Q: What does GGA-PBEsol give for weberite-type TaLa3O7 [Cmcm, no. 63]?
A: The theoretical bandgap energy is 3.38 eV.
Experiment gives it a band gap of 4.6 eV (orthorhombic weberite).

Q: What does DFT-LDA give for monoclinic InAlSc4N6 [C2/m, no. 12]?
A: The theoretical bandgap energy is 0.83 eV.

Task: estimate the vdW-DF2 result for monoclinic TiSe2 [C2/m, no. 12].
Answer: theoretical bandgap energy 0.00 eV
In experiments on TiSe2 (P-3m1), the band gap is 0.07 eV.

Q: What does HSE06@PBE give for orthorhombic H4AsF [Cmc2_1, no. 36]?
A: The theoretical bandgap energy is 5.91 eV.

Q: What does HSE06@PBE give for orthorhombic SnGeSe2 [Pmc2_1, no. 26]?
A: The theoretical bandgap energy is 1.08 eV.

Task: estimate the PBE0@PBE result for a (11-20) slab of hexagonal LiBC [P6_3/mmc, no. 194] (6.9 Å thick film).
Answer: theoretical bandgap energy 2.31 eV

Q: What does DFT-LDA give for monoclinic NiPtSiGe [P2_1, no. 4]?
A: The theoretical bandgap energy is 0.00 eV.

Task: estimate the GGA-PBE result for a (100) slab of tetragonal CoIrYSi2 [I-4m2, no. 119] (4.0 Å thick film).
Answer: theoretical bandgap energy 0.00 eV